DFT results

compound  space group  system  experiment  method  remark  result
rhombohedral Y₄Ni₂ZnGa  R-3m  -  -  HSEsol  -  density of states within about 0.2 eV of the Fermi level 0.532 states/eV per atom
tetragonal LaIrAs  I4₁md  uniaxial [100] strain of -3%  -  MACE-MPA-0 (machine-learned potential)  -  volume 22.1 Å³/atom
orthorhombic LaPS  Pnma  -  -  TASK  -  calculated smallest direct gap 1.052 eV
Zr6CrAs2  P-62m  -  -  r2SCAN meta-GGA  -  volume 19.6 Å³/atom
demicheleite-(Cl) (BiSCl)  Pnma  -  volume = 25.79 Å³/atom (diffraction)  PET-MAD-S 1.6+D3(BJ) (machine-learned potential)  -  volume 25.7 Å³/atom
hexagonal tungsten mononitride  P6₃mc  ε_biax = +1.6% in the (0001) plane, all other strains zero  -  PET-OMAD-S (machine-learned potential)  -  energy relative to the unstrained cell 11.80 meV/atom; mean in-plane stress, positive in tension 11.03 GPa
tetragonal Li₈Sn  I4/mmm  -  -  HSE06 hybrid DFT  -  density of states within about 0.2 eV of the Fermi level 0.278 states/eV per atom
SnHfMoS6  P3m1  -  -  HSE06 hybrid DFT  -  density of states within about 0.2 eV of the Fermi level 0.156 states/eV per atom
monoclinic CaIn₂SiO₆  Cc  ε_biax = -3.6% in the (001) plane, all other strains zero  -  EV93  -  electron effective mass 0.39 m_e
tetragonal Ba₂FePbO₆  P4/mmm  -  -  HSE06 hybrid DFT  -  largest spin moment on one atom 3.633 μB
PtRuNiSi3  Pm  -  -  DFT (PBEsol)  -  formation energy -0.60 eV/atom
tetragonal Mn₂IrRu₂PtAl₂  P-4m2  -  -  HSE06 hybrid DFT  -  magnetic moment 0.96 μB/atom
WZrTiSe6  Cm  -  -  r²SCAN+rVV10  -  mean distance from the W site to its 6 nearest neighbours 2.567 Å
monoclinic NaLiMgZrSe₄  P2/m  uniaxial [100] strain of -1.5%  -  SCAN  -  hole mass (harmonic mean over directions) 0.469 m_e
orthorhombic Cd₃GeS₃Te  Amm2  at the lattice parameters of Cd₃SnS₃Te  -  DFT-LDA  -  density of states within about 0.2 eV of the Fermi level 0.102 states/eV per atom
monoclinic C₂H₆N₄Se₂  P2₁/c  (001) in-plane biaxial strain of +1%  -  r²SCAN+D3(BJ)  -  hole mass (harmonic mean over directions) 1.383 m_e
orthorhombic MgIrSn₂  Cmcm  -  -  r2SCAN meta-GGA  -  formation energy -0.36 eV/atom
monoclinic HgSnZn₂Te₄  C2/m  -  -  DFT (PBEsol)  -  volume 25.5 Å³/atom
orthorhombic indium(III) arsenate  C222₁  -  -  DFT (PBEsol)  doubtful: it relaxed to a cell whose proportions differ from the given one's by over 8%  bulk modulus 18 GPa
trigonal SnCdSe₂  P3m1  at the lattice parameters of SnZnSe₂  -  r²SCAN+rVV10  -  mean distance to the nearest neighbour 2.618 Å; mean distance from the Cd site to its 3 nearest neighbours 2.517 Å
cubic Rh₂CuGe  Fm-3m  -  -  r2SCAN meta-GGA  -  lattice constant a 5.932 Å; density 10.88 g/cm³; mean distance to the nearest neighbour 2.569 Å
tetragonal Sc₄TiCd₅  P4/mmm  -  -  optB88-vdW  -  magnetic moment 0.13 μB/atom
tetragonal MgCdCo₂Ni₂In₂  P-4m2  at 8 GPa  -  r2SCAN meta-GGA  -  density of states within about 0.2 eV of the Fermi level 0.482 states/eV per atom; spin polarisation near the Fermi level -22.19 %; largest spin moment on one atom 1.408 μB
C22H8NiO6S12  P21/c  at 1.5 GPa  -  HSE06+D3(BJ)  -  calculated smallest direct gap 0.852 eV